Simulation summary

Calculations on 1T-HfS2 (P-3m1) with GW (G₀W₀@LDA) yield a calculated band gap of 1.80 eV. Experimentally, it has a band gap of 1.96 eV (n-type).

Calculations on CdCl2-type NiCl2 (No. 166) with LDA (VWN) yield a calculated band gap of 0.57 eV. Measurements on NiCl2 (R-3m) find a band gap of 4.7 eV (single crystal, 100 K, photoconductivity).

Calculations on 3R-MoTe2 (No. 160) with LDA (VWN) yield a calculated band gap of 0.73 eV. Measurements on MoTe2 (P63/mmc) find a band gap of 1.04 eV (unstrained, layered flake in photodetector).

Calculations on HfMoSe4 (No. 164) (+1.5% (0001) biaxial strain) with r2SCAN+rVV10 yield a calculated band gap of 0.00 eV.

Calculations on As2SeTe2 (No. 12) with HSE06 (remark: doubtful: the step to a band edge, which was taken from another method's bands, may not hold here) yield a calculated band gap of 0.00 eV. In the lab, As2SeTe2 (amorphous) shows an optical gap of 1.2 eV (absorption gap extrapolated to 0 K).

With PW91, we obtain for Fe13Mn3 (P4/mmm) a calculated band gap of 0.00 eV.

Calculations on InAlO3 (No. 194) (under 6 GPa pressure) with HSE06@PBE yield a calculated band gap of 3.98 eV.

Calculations on BiSb3Te6 (R3m) (-3% biaxial strain in the (0001) plane) with PBE+D3(BJ) yield a calculated band gap of 0.00 eV. Experimentally, unstrained BiSb3Te6 (alloy, R-3m) has a band gap of 0.17 eV (FTIR absorption edge).

With GW (G₀W₀@PBE), we obtain for LiH (No. 225) (-3% (111) biaxial strain) a calculated band gap of 4.77 eV.

Calculations on NbMo2ReS8 (P3m1) (+3% biaxial strain in the (0001) plane, other dimensions held) with LDA yield a calculated band gap of 0.00 eV.

With LDA, we obtain for TaPt2Si3 (No. 26) a calculated band gap of 0.00 eV.

With LDA, we obtain for Bi2Ti2O7 (Fd-3m) a calculated band gap of 2.60 eV. In the lab, Bi2Ti2O7 (Fd-3m) shows a band gap of 3.0 eV.

With r²SCAN, we obtain for Ni3Cu4 (No. 139) (under 8 GPa pressure) a calculated band gap of 0.00 eV.

With vdW-DF, we obtain for SbBr4 (Cmmm) a calculated band gap of 0.00 eV.

With HSE06, we obtain for MnSeO4 (Cmcm) (remark: not the ground state) a calculated band gap of 2.40 eV.

Calculations on wurtzite AlSb (-1.5% (0001) biaxial strain) with HSE06@PBE yield a calculated band gap of 1.55 eV. Experimentally, unstrained AlSb (sphalerite, F-43m) has a band gap of 1.58 eV (300 K, indirect).